When Mn₂Co₄GeSb in R3̄m, #166 ((0001) plane strained biaxially by -2%) is calculated with PET-OMat-S (machine-learned potential), the atomic volume is 12.4 Å^3/atom.

Experiment gives unstrained BeO (P63mc) a volume of 6.90 Å³/atom (diffraction). When wurtzite BeO (+3% [112̄0] uniaxial strain) is calculated with PBE, the atomic volume is 7.2 Å^3/atom.

We ran PBE on W₂MoSi₄Ge₂ in C2, #5 and found that its cell length a is 4.684 angstrom, its b-axis lattice constant is 8.151 angstrom, its unit-cell edge length c is 6.700 angstrom, its calculated density is 9.364 g/cm3, its nearest-neighbor distance averaged over all atoms is 2.587 angstrom and its β (conventional cell) is 90.20 °.

When Sn₂ZrTiO₆ in Amm2, #38 is calculated with PBE (remark: doubtful), the directionally averaged hole effective mass (harmonic mean) is 0.571 m_e.